DFT results

HSE06 gives Ba₂MgBi₂ (Cmc2₁, no. 36) a calculated minimum direct band gap of 0.95 eV, a calculated energy gap including spin-orbit interaction of 0.46 eV and a calculated minimum direct band gap with spin-orbit coupling of 0.46 eV.
r2SCAN predicts that Rb₂Li₃F₅ (Ibam, no. 72) has a calculated minimum direct band gap of 6.33 eV.
HSE06 predicts that RaPb₅S₆ (C2/m, no. 12) has a calculated minimum direct band gap of 1.62 eV, a calculated energy gap including spin-orbit interaction of 1.13 eV and a calculated minimum direct band gap with spin-orbit coupling of 1.13 eV.
HSE06 gives YAgS₂ (Pnma, no. 62) a calculated minimum direct band gap of 1.83 eV and a calculated energy gap including spin-orbit interaction of 1.79 eV.
r2SCAN+rVV10 gives Rb₂Er₂PaS₆ (C2/m, no. 12) (remark: 4f levels left out) a calculated minimum direct band gap of 0.73 eV and a calculated energy gap including spin-orbit interaction of 0.60 eV.
HSE06 predicts that LaMnN3 (Cmcm) has a calculated minimum direct band gap of 0.74 eV.
HSE06 predicts that Ru₄O₃F₉ (P1, no. 1) has a calculated minimum direct band gap of 1.36 eV.
HSE06 gives TlHg₂AlCl₄ (P1, no. 1) a calculated minimum direct band gap of 2.48 eV, a calculated energy gap including spin-orbit interaction of 1.83 eV and a calculated minimum direct band gap with spin-orbit coupling of 2.20 eV.
HSE06 gives KCaVCl6 (P-31c) a calculated minimum direct band gap of 3.12 eV.
HSE06 predicts that Li3Rh2NpSe6 (C2/m) has a calculated minimum direct band gap of 1.35 eV.
HSE06 gives K₂AgGeBr₅ (Cmc2₁, no. 36) a calculated minimum direct band gap of 2.95 eV and a calculated energy gap including spin-orbit interaction of 2.92 eV.
r2SCAN+rVV10 predicts that barium zirconium selenide (Pm-3m, no. 221) has a calculated minimum direct band gap of 0.84 eV.
HSE06 predicts that neodymium gallium borate (R32, no. 155) (remark: 4f levels left out) has a calculated minimum direct band gap of 6.84 eV.
HSE06 gives RbTiSe₂S (P-1, no. 2) a calculated minimum direct band gap of 1.39 eV and a calculated energy gap including spin-orbit interaction of 1.34 eV.
HSE06 gives Sr₂SmPaO₆ (P2₁/c, no. 14) (remark: 4f levels left out) a calculated minimum direct band gap of 5.55 eV, a calculated energy gap including spin-orbit interaction of 5.07 eV and a calculated minimum direct band gap with spin-orbit coupling of 5.19 eV.
GW (G0W0 from r2SCAN) predicts that BeZnSn₂As₄ (I-42m, no. 121) has a calculated minimum direct band gap of 0.99 eV, a QP weight at the VBM of 0.75, a CBM quasiparticle weight Z of 0.77, a calculated energy gap including spin-orbit interaction of 0.80 eV and a calculated minimum direct band gap with spin-orbit coupling of 0.89 eV.
HSE06 predicts that Rb₂Pu₃AsO₁₂ (P1, no. 1) has a calculated minimum direct band gap of 2.18 eV.
As measured, K3Sb7O9S3 (P63) has an optical gap of 2.25 eV (cetineite, single crystal, 298 K, photoconductivity onset). HSE06 predicts that K₃Sb₇O₉S₃ (P6₃, no. 173) has a calculated minimum direct band gap of 2.68 eV, a calculated energy gap including spin-orbit interaction of 2.49 eV and a calculated minimum direct band gap with spin-orbit coupling of 2.63 eV.
HSE06 gives NaGaNb(PO₄)₃ (R3c, no. 161) a calculated minimum direct band gap of 4.27 eV and a calculated energy gap including spin-orbit interaction of 4.26 eV.
In the lab, Al0.5In0.5P (alloy, F-43m) shows a smallest direct gap of 2.69 eV (film, 5 K). HSE06 predicts that InAlP2 (I-42d) has a calculated minimum direct band gap of 2.35 eV and a calculated energy gap including spin-orbit interaction of 2.33 eV.
HSE06 gives NaInBr₃ (R3, no. 146) a calculated minimum direct band gap of 2.70 eV and a calculated energy gap including spin-orbit interaction of 2.48 eV.
HSE06 gives Sr₂Al₂O₅ (Ima2, no. 46) a calculated minimum direct band gap of 4.57 eV and a calculated energy gap including spin-orbit interaction of 4.57 eV.
HSE06 gives Ca₅Sb₄ (Cmce, no. 64) a calculated minimum direct band gap of 0.75 eV, a calculated energy gap including spin-orbit interaction of 0.27 eV and a calculated minimum direct band gap with spin-orbit coupling of 0.69 eV.
HSE06 predicts that Mn6O7F5 (P1) has a calculated minimum direct band gap of 3.00 eV.
r2SCAN gives Ba₂Be₂PuO₆ (R-3m, no. 166) a calculated minimum direct band gap of 1.26 eV and a calculated energy gap including spin-orbit interaction of 1.16 eV.
HSE06 gives C10H23NOZn (P-1) a calculated minimum direct band gap of 5.31 eV and a calculated energy gap including spin-orbit interaction of 5.31 eV.
HSE06 predicts that HgGeSe (P3m1, no. 156) has a calculated minimum direct band gap of 1.37 eV, a calculated energy gap including spin-orbit interaction of 0.21 eV and a calculated minimum direct band gap with spin-orbit coupling of 1.31 eV.
HSE06 gives RbLiHfO₃ (Cmcm, no. 63) a calculated minimum direct band gap of 6.06 eV, a calculated energy gap including spin-orbit interaction of 5.75 eV and a calculated minimum direct band gap with spin-orbit coupling of 6.05 eV.
HSE06 gives C₁₄H₂₀O₂ (P2₁/c, no. 14) a calculated minimum direct band gap of 3.06 eV and a calculated energy gap including spin-orbit interaction of 2.97 eV.
HSE06 predicts that Ba₃InP₃ (Cmce, no. 64) has a calculated minimum direct band gap of 1.28 eV and a calculated energy gap including spin-orbit interaction of 1.28 eV.
HSE06 gives Na₃Ag₅Br₈ (R-3m, no. 166) a calculated minimum direct band gap of 2.52 eV and a calculated energy gap including spin-orbit interaction of 2.50 eV.
HSE06 predicts that C2H7N5O4 (P21/c) has a calculated minimum direct band gap of 3.62 eV and a calculated energy gap including spin-orbit interaction of 3.54 eV.